Calculations on the (100) surface of RbCrI3 (space group C2/m) (20.4 Å film) with HSE12 yield an electron affinity of 2.81 eV. Calculations on the (010) surface of BaVS3 (space group Cmc21) (5.7 Å film) with r2SCAN (remark: doubtful: this method may have relaxed the cell to another structure than the given one) yield an electron affinity of 3.07 eV. With WC, we obtain for the (100) surface of KAuTe2 (space group P4/mbm) (16.1 Å film) an electron affinity of 4.25 eV. Calculations on a (010) film of RbAg2Cl3 (about 8 Å thick (on the ordered crystal's own axes), with Na for the outermost Ag) with PBEsol yield an electron affinity of 2.48 eV. With r2SCAN, we obtain for a sheet of Br2S2Zr an electron affinity of 4.56 eV. Calculations on AlGa2O6Sc(0 0 1) surface (space group #15) (film 10.3 angstroms in thickness) with HSE06 yield an electron affinity of 3.31 eV. With r2SCAN, we obtain for BeCsF3(1 0 0) surface (space group #19) (film 4.8 angstroms in thickness) an electron affinity of 0.31 eV. Calculations on ordered In0.8Ga0.2As(1 0 0) surface (space group #82) (film 9.5 angstroms in thickness) with PBEsol yield an electron affinity of 3.99 eV. With HSE06, we obtain for ordered Ba0.8Ca0.2Te(11-20) surface (space group #166) (film 4.8 angstroms in thickness) an electron affinity of 1.82 eV. Calculations on a (110) film of Mg2Sc2MnS6 (about 10 Å thick (on the ordered crystal's own axes), with Te for the outermost S) with r2SCAN yield an electron affinity of 4.31 eV. With PBEsol, we obtain for the (001) surface of Zn2NI (space group Pnma) (11.8 Å film) an electron affinity of 4.17 eV. Calculations on BiKSTe(11-20) surface (space group #160) (film 4.3 angstroms in thickness) with PBEsol yield an electron affinity of 2.60 eV. Calculations on Cl2Rb(1 0 0) surface (space group #139) (film 11.2 angstroms in thickness) with TASK yield an electron affinity of 3.20 eV. Calculations on Ba2Pt3(1 1 0) surface (space group #64) (film 4.9 angstroms in thickness) with BEEF-vdW yield an electron affinity of 2.99 eV. With PBEsol, we obtain for the (10-10) surface of ScAgSe2 (space group P-3m1) (10.0 Å film) an electron affinity of 4.65 eV. With LDA, we obtain for ordered In0.5Ga0.5BAs2(0 1 0) surface (space group #1) (film 3.7 angstroms in thickness) an electron affinity of 4.04 eV. Calculations on ordered Mg0.25Cd0.25Zn0.5Se(0 1 0) surface (space group #8) (film 6.2 angstroms in thickness) with HSE06 yield an electron affinity of 3.44 eV. With HSE06, we obtain for ordered Mg0.2Cd0.8S(11-20) surface (space group #160) (film 4.1 angstroms in thickness) an electron affinity of 3.39 eV. With PBEsol, we obtain for a sheet of WMoSSe3 (space group P21/m) (2 layers) an electron affinity of 3.77 eV. With LDA, we obtain for BiGaSe3(0 1 0) surface (space group #11) (film 15.6 angstroms in thickness) (remark: doubtful: the cells may differ in a second way, such as a distortion that only some of them made, so their differences needn't come from the stated change) an electron affinity of 4.51 eV. Calculations on Cs2H6IrK(1 1 0) surface (space group #225) (film 9.3 angstroms in thickness) with PBEsol yield an electron affinity of 1.69 eV. When CdS (P63mc) is measured, the electron affinity is 4.8 eV (single crystal, photoemission). With LDA, we obtain for the (11-20) face of cadmium sulfide (CdS) (space group #160) (film 10.3 angstroms in thickness) an electron affinity of 4.61 eV. With r2SCAN, we obtain for MgPbS2(11-20) surface (space group #166) (film 9.7 angstroms in thickness) an electron affinity of 3.40 eV. With HSE06, we obtain for ordered In0.4Ga0.6As0.6Sb0.4(0 1 0) surface (space group #8) (film 6.4 angstroms in thickness) an electron affinity of 4.35 eV. With HISS, we obtain for the (0 0 1) face of lithium peroxide (LiO) (space group #62) (film 6.2 angstroms in thickness) an electron affinity of 0.89 eV. With PBEsol, we obtain for B2PSb(11-20) surface (space group #160) (film 8.6 angstroms in thickness) an electron affinity of 4.81 eV. Calculations on zircon lutetium orthovanadate(1 0 0) surface (film 10.5 angstroms in thickness) with MS-PBEl yield an electron affinity of 4.23 eV. Calculations on ordered Rb0.5K0.5SbS2(1 0 0) surface (space group #5) (film 19.0 angstroms in thickness) with r2SCAN+D3(BJ) yield an electron affinity of 2.96 eV. With MS2, we obtain for rocksalt strontium sulfide(1 1 0) surface (space group #225) (film 8.4 angstroms in thickness) an electron affinity of 1.65 eV. With r2SCAN, we obtain for CdPb2SeTe2(1 1 0) surface (space group #12) (film 8.3 angstroms in thickness) an electron affinity of 3.44 eV. With LDA, we obtain for the (100) surface of ZrTaN3 (space group Pnma) (8.6 Å film) an electron affinity of 4.90 eV. Calculations on H4PdRb2(1 0 0) surface (space group #139) (film 15.0 angstroms in thickness) with HSE06 yield an electron affinity of 1.77 eV.